1. Ta₂Mo(110) slab in I4/mmm: DFT-r2SCAN work function 4.72 eV
2. NbSe5 in P-1, no spin: r²SCAN+rVV10 volume 25.6 Å³ per atom
3. IrF3 in R-3c: r²SCAN+rVV10 density 8.77 g/cm³, energy above competing phases -54 meV/atom, cohesive energy 4.07 eV/atom
4. A-site-ordered spinel CuGaCr₄S₈: DFT-r2SCAN (remark: with most of the surface rearranged) elongation of the equilibrium shape 1, flatness of the equilibrium shape 1, mean surface energy of the equilibrium shape 0.72 J/m², formation energy of a 5 nm particle -0.892 eV per atom, sphericity of the equilibrium shape 0.912
5. Fe₈RuSe₁₅ in R3: DFT-r2SCAN energy of formation -0.14 eV per atom
6. Pb2UO5 in C2/c: DFT-r2SCAN electronic permittivity by r2SCAN 5.70
7. Fe₇Ga₃ in C2/m: DFT-r2SCAN density 8.07 g/cm³, energy above competing phases 66 meV/atom, cohesive energy 4.18 eV/atom, states at Fermi level 0.53 per eV per atom
8. Lu₂O₂(O₂) in C2/m: DFT-HSE06 net moment 0.00 μB per atom
9. MgPt2 in Fd-3m: DFT-r2SCAN energy of formation -0.58 eV per atom
10. Y₃Si₆N₁₁ in P4bm, Al interstitial (Alᵢ): the study of a defect (r²SCAN, against HSE06's band edges) defect's formation energy in mid-gap, under the growth that favours it 2.91 eV, interstitial's formation energy in mid-gap, from its element 1.91 eV
11. Ca₃Bi₂Te₆ in R3̄m: G₀W₀@r²SCAN (with r²SCAN's spin-orbit coupling added) calculated least direct gap by G0W0 with spin-orbit coupling 0.70 eV, calculated excess of the least direct gap over the band gap by G0W0 with spin-orbit coupling 0.00 eV
12. Cs3Pd2Hg7 in I4/mmm: DFT-r2SCAN energy of formation -0.30 eV per atom
13. Y4BeBr5 in C2/m: DFT-r2SCAN bulk modulus 28 GPa
14. Co₇Ir in Fm3̄m: DFT-r2SCAN volume 11.5 Å³ per atom
15. WMo in Cmmm: DFT-r2SCAN mean energy of a set of vacancies 3.39 eV
16. Ta₃NbC₄ in Pm3̄m: DFT-r2SCAN volume 11.1 Å³ per atom
17. Ca₆BiO₈ in Fm3̄m: DFT-r2SCAN density 4.29 g/cm³, energy above competing phases 51 meV/atom, cohesive energy 5.27 eV/atom, states at Fermi level 0.21 per eV per atom
18. CrFeSb₄(011) slab in P2/m: RPBE adsorption energy of N by RPBE 0.56 eV
19. Ca₂ZrO₄ in Pbam, Ag interstitial (Agᵢ): r²SCAN, against HSE06's band edges defect's donor level, below the conduction-band bottom 1.01 eV, defect's acceptor level, above the valence-band top 4.46 eV, defect's deepest level, from the nearer band edge 1.18 eV
20. tetragonal TlInTe₂: r²SCAN+rVV10 density 7.27 g/cm³, energy above competing phases -78 meV/atom, cohesive energy 2.98 eV/atom
21. Y₃BiO₆ in R3̄, Pd dopant on an Y site (PdY): r²SCAN, against HSE06's band edges defect's donor level, below the conduction-band bottom 2.73 eV
22. Er3InS6 in Pnnm: DFT-r2SCAN energy of formation -1.97 eV per atom
23. Cs₂MgTe₂ in Ibam: DD-RSH-CAM with spin-orbit coupling calculated band gap 4.00 eV
24. Cs₅Ga₃Se₇ in C2/m: r²SCAN+rVV10 energy of formation -1.24 eV per atom
25. Ag₂CdSiTeSe₃ in Cm: the study of doping limits (r²SCAN, against HSE06's band edges) n-type doping limit below the conduction-band bottom 0.38 eV, p-type doping limit above the valence-band top 0.08 eV, higher doping limit 0.38 eV
26. Sr2LuBiO6 in P21/c: derived from HSE06, and from the study of self-trapping (r²SCAN, with the carrier's self-interaction removed), with any spin-orbit correction calculated band gap, with any spin-orbit shift, less the depth of the self-trapped hole's level 2.59 eV
27. Mg₄NiSn(013) slab in Immm, spin polarisation off: DFT-r2SCAN surface energy 0.73 J/m²
28. Pd2AgGa in P4/mmm, (001) surface: DFT-r2SCAN surface energy 1.24 J/m²
29. BaSrTi₂O₆ in P4/mmm: DFT-HSE06 calculated least direct gap 3.52 eV [expt.: BaSrTi2O6 (alloy, Pm-3m): smallest direct gap = 3.96 eV (film, optical transmittance)]
30. Ag2ZnGeTe4 in I-4, Mn on Ge's site: r²SCAN+rVV10, against HSE06's band edges defect's acceptor level, above the valence-band top 0.09 eV, defect's deepest level, from the nearer band edge 0.23 eV, peak of the defect's emission 0.62 eV, defect's classical barrier to capture 1.97 eV
31. TiNiCu in I4mm: DFT-r2SCAN net moment 0.00 μB per atom
32. alpha-quartz SiO₂: DFT-r2SCAN shear modulus 44 GPa, Young's modulus 96 GPa [expt.: shear modulus = 44.1 GPa (single crystal, Hill average of measured single-crystal constants), Young's modulus = 76 GPa (quartz, single crystal, whisker, along whisker axis)]